DFT (r2SCAN) run on beta-tellurium(VI) oxide finished: high-frequency dielectric constant ε_∞ used in the polaron model = 4.50, static relative permittivity ε_s entering the polaron model = 12.5, average energy of the polar LO modes = 70 meV
DFT (r2SCAN) run on CrZr7O16 in P1 finished: shear modulus of elasticity = 87 GPa, E-modulus = 229 GPa
the study of a defect in HSE06 (with r2SCAN+rVV10's lattice and size correction) run on In2SnS in I-42d, H interstitial finished: formation energy of interstitial H⁺ at the valence band maximum (HSE06, relative to H2 gas) = 0.90 eV
hybrid DFT (HSE06) run on Ba3Zn5In2O11 in F-43m finished: formation energy = -1.90 eV atom⁻¹
r2SCAN+rVV10 run on Eu in Cmme finished: magnetic moment per atom = 0.00 μB/atom
r2SCAN+rVV10 run on MgAu2F8 in P21/c finished: mass per unit volume = 6.47 g/cm3, energy relative to competing phases = -37 meV atom⁻¹, E_coh = 3.43 eV atom⁻¹
DFT (r2SCAN) run on Sr4FePtO8 in Cmmm finished: max. atomic moment = 3.06 μB, spontaneous magnetization = 0.00 T, energy gain of the FM state over the most stable alternative spin configuration = -2 meV per magnetic atom
r2SCAN+rVV10 run on ZnWN2 in P63mc finished: shear modulus of elasticity = 133 GPa, E-modulus = 344 GPa
the study of a defect (r2SCAN, against HSE06's band edges, with one trapped carrier's self-interaction removed) run on clinoenstatite (magnesium metasilicate) in P21/c, Na interstitial finished: defect formation energy E_f (E_F at midgap, most favorable chemical potentials) = 1.04 eV, sodium interstitial defect formation energy relative to the pure element, with the Fermi level at midgap = 0.18 eV
r2SCAN+rVV10 run on fluorite-type AuIn2 finished: mean atomic volume = 23.2 Å³/atom; vs measured: volume = 22.91 Å³/atom (diffraction)
DFT (r2SCAN) run on LiZn2Ga in Fm-3m finished: mean atomic volume = 14.5 Å³/atom
r2SCAN+rVV10 run on MgCdZn2Te4 in I-4 finished: magnetic moment per atom = 0.00 μB/atom
an optimally tuned hybrid with spin-orbit coupling run on CsCd4As3 in P4/mmm finished: calculated band gap = 0.75 eV
G₀W₀@r2SCAN run on Na3BiO4 in P2/c finished: calculated QP gap at the G0W0 level = 3.31 eV; vs measured: band gap = 2.61 eV (monoclinic, powder)
HSEsol run on Lu2ZrO5 in Cmcm finished: magnetic moment per atom = 0.00 μB/atom
RPBE run on Zr5O2 in C2/c, (100) surface finished: hydrogen adsorption energy calculated with the RPBE functional = -0.93 eV
the study of a defect (r2SCAN+rVV10, against HSE06's band edges) run on TbBi3S6 in P21/m, H interstitial finished: formation energy of interstitial H⁺ with the Fermi level at the valence band maximum = 0.18 eV, defect formation energy E_f (E_F at midgap, most favorable chemical potentials) = 1.08 eV
r2SCAN+rVV10, against HSE06's band edges run on Ag2HgGeTe2S2 in C2, Y substituting for Ge finished: donor ionisation energy (E_C − E_D) = 0.57 eV, defect acceptor level above the valence band edge = 0.29 eV, energy separation between the deepest defect level and the nearest band edge = 0.29 eV
DFT (r2SCAN) run on ZrTa2N in P4/nmm finished: incompressibility = 223 GPa
hybrid DFT (HSE06) run on magnesium disulfate in P-1 finished: calculated band gap = 7.94 eV
DFT (PBEsol) run on Pd13Al2 in C2/m, (13-2) surface finished: work function Φ = 5.19 eV
r2SCANh run on Cu16Hg7Ge9S32 in Cm, no spin finished: mass per unit volume = 5.35 g/cm3
DFT (r2SCAN) run on FeCo2Ga3 in P4/mmm finished: formation energy = -0.12 eV atom⁻¹
r2SCAN+rVV10 run on Li2Ba5W3O15 in P63mc finished: mass per unit volume = 7.34 g/cm3, energy relative to competing phases = -21 meV atom⁻¹, E_coh = 6.21 eV atom⁻¹